Simulation summary

crystal & space group & case & functional & remark & result & measured \\
\hline
Ba$_2$O$_6$TiZr & P4mm, #99 & - & PBE0 & - & calculated band gap E$_g$ 4.7 eV & Ba2O6TiZr (alloy, Pm-3m): band gap = 3.3 eV (diffuse reflectance) \\
Al$_2$IrRh & P4/mmm, #123 & biaxially strained by +1% in the (001) plane & DFT-LDA & without LO-TO splitting & highest Γ-point phonon frequency 432 cm⁻¹ & - \\
α-GaLiO$_2$ & - & ε_[0001] = -1.5%, uniaxial & PBE+D3(BJ) & - & calculated band gap E$_g$ 3.8 eV & unstrained GaLiO2 (Pna21): band gap = 5.6 eV (powder, optical band gap) \\
19H-CSi & - & ε_[0001] = +3%, uniaxial & Tersoff (force field) & - & E(ε) − E(0) 15.11 meV/atom; tension-positive uniaxial stress 15.70 GPa & - \\
zircon-type LuO$_4$V & I4$_1$/amd, #141 & - & PET-OMat-S (machine-learned potential) & - & average volume per atom 13 Å³/atom & volume = 12.80 Å³/atom (298 K, diffraction) \\
MgMn$_4$S$_6$ & R$\bar{3}$, #148 & - & DFT (PBEsol) & - & a 5.863 Å; c-axis length 16.88 Å; mass density 4.327 g/cm³; average nearest-neighbor distance 2.359 Å & - \\
B27-BTi & - & biaxially strained by +1% in the (100) plane & CHGNet 0.3.0 (machine-learned potential) & - & E(ε) − E(0) 1.605 meV/atom; average in-plane normal stress (+ tensile, − compressive) 2.385 GPa & - \\
Hf$_3$NbO$_8$ & Amm2, #38 & ε_[010] = -1%, uniaxial & PET-OMat-S (machine-learned potential) & - & average volume per atom 11 Å³/atom & - \\
Mo$_4$S$_5$Se$_3$ & P3m1, #156 & biaxially strained by -1% in the (0001) plane & DFT-LDA & - & conduction-band effective mass 0.56 mₑ & - \\
Al3P2As & P3m1 & +1.6% biaxial strain in the (0001) plane & SCAN & - & directional harmonic mean hole mass ⟨1/m$_h$*⟩⁻¹ 0.324 mₑ; E(ε) − E(0) 6.323 meV/atom; average in-plane normal stress (+ tensile, − compressive) 2.956 GPa & - \\
AlLuO$_3$ & P6$_3$/mmc, #194 & biaxially strained by -0.5% in the (10$\bar{1}$0) plane & PET-OMAD-S (machine-learned potential) & - & E(ε) − E(0) 0.675 meV/atom; average in-plane normal stress (+ tensile, − compressive) -1.878 GPa & - \\
S$_4$TaW & P$\bar{6}$m2, #187 & - & PBE+D3(BJ) & - & lowest zone-center optical phonon frequency (negative if imaginary) 25.09 cm⁻¹ & - \\
RbLiTa2O6 & Fm-3m & - & DFT (PBE) & - & formation enthalpy -2.6 eV/atom & - \\
GeSiTiZr & Pmm2, #25 & - & DFT (PBE) & - & D(E) averaged from about 0.2 eV below to about 0.2 eV above E$_F$ 0.401 states/eV per atom & - \\
OZr$_3$ & P6$_3$22, #182 & ε_[11$\bar{2}$0] = -0.5%, uniaxial & DFT (PBEsol) & - & average volume per atom 17 Å³/atom & unstrained OZr3 (R-3c): volume = 17.83 Å³/atom (diffraction) \\
cubic perovskite AlO$_3$Y & Pm$\bar{3}$m, #221 & external pressure of 2 GPa & DFT (PBEsol) & - & calculated direct gap E$_g$,dir 3.404 eV & - \\